Calculated properties

HSE06 predicts that Ca2P2O7 (space group C2/m) has an electronic permittivity of 2.56, a refractive index of 1.60, a birefringence of 0.027, a reflectance below the gap of 0.053 and an electronic polarisability of 11.7 Å³ per formula unit. When Ca2P2O7 (phase not stated) is measured, the refractive index is 1.585 (at 589 nm).
r2SCAN predicts that LaInTeO6 (space group P-31c) has an electronic permittivity of 3.68, an ionic permittivity of 10.4, a refractive index of 1.92, a birefringence of 0.075, a reflectance below the gap of 0.099 and an electronic polarisability of 14.6 Å³ per formula unit.
HSE06 predicts that Sc2GeSe4 (space group Fd-3m) has an electronic permittivity of 11.1, a refractive index of 3.33, a birefringence of 0.000, a reflectance below the gap of 0.289 and an electronic polarisability of 32.8 Å³ per formula unit.
r2SCAN predicts that w-BN has an electronic permittivity of 4.46, an ionic permittivity of 2.40, a refractive index of 2.11, a birefringence of 0.037, a reflectance below the gap of 0.128 and an electronic polarisability of 1.51 Å³ per formula unit. As measured, BN (4-coordinated) has a refractive index of 2.117 (at 589 nm). As measured, BN (cubic, F-43m) has an electronic permittivity of 4.5 (300 K). As measured, BN (hexagonal layered (hBN), P63/mmc) has a size of the birefringence of 0.9 (single crystal, at 250 nm, optically negative, imaging spectroscopic ellipsometry).
r2SCAN predicts that SrCaAl4O8 (space group Imm2) has an electronic permittivity of 2.84, an ionic permittivity of 8.07, a refractive index of 1.69, a birefringence of 0.018, a reflectance below the gap of 0.065 and an electronic polarisability of 16.2 Å³ per formula unit.
HSE06 predicts that Ba2SnO2Se2 (space group I4/mmm) has an electronic permittivity of 5.57, a refractive index of 2.36, a birefringence of 0.187, a reflectance below the gap of 0.164 and an electronic polarisability of 22.8 Å³ per formula unit.
r2SCAN predicts that Ba2WN3 (space group P-1) has an electronic permittivity of 6.51, an ionic permittivity of 11.3, a refractive index of 2.55, a birefringence of 0.254, a reflectance below the gap of 0.191 and an electronic polarisability of 18.3 Å³ per formula unit.
HSE06 gives Mo2TeS3 (space group P3m1) an electronic permittivity of 12.9, a refractive index of 3.59, a birefringence of 1.527, a reflectance below the gap of 0.319 and an electronic polarisability of 22.5 Å³ per formula unit.
r2SCAN gives La3YSc4O12 (space group Pm) an electronic permittivity of 4.56, an ionic permittivity of 24.1, a refractive index of 2.14, a birefringence of 0.046, a reflectance below the gap of 0.131 and an electronic polarisability of 33.9 Å³ per formula unit.
HSE06 predicts that Cr4Se3S3 (space group R3) has an electronic permittivity of 10.9, a refractive index of 3.30, a birefringence of 0.085, a reflectance below the gap of 0.286 and an electronic polarisability of 34.2 Å³ per formula unit.
HSE06 gives BaAgScSe2S (space group Cmcm) an electronic permittivity of 6.71, a refractive index of 2.59, a birefringence of 0.174, a reflectance below the gap of 0.196 and an electronic polarisability of 23.0 Å³ per formula unit.
HSE06 gives KLaSiS4 (space group P2_1) an electronic permittivity of 4.24, a refractive index of 2.06, a birefringence of 0.229, a reflectance below the gap of 0.120 and an electronic polarisability of 22.0 Å³ per formula unit.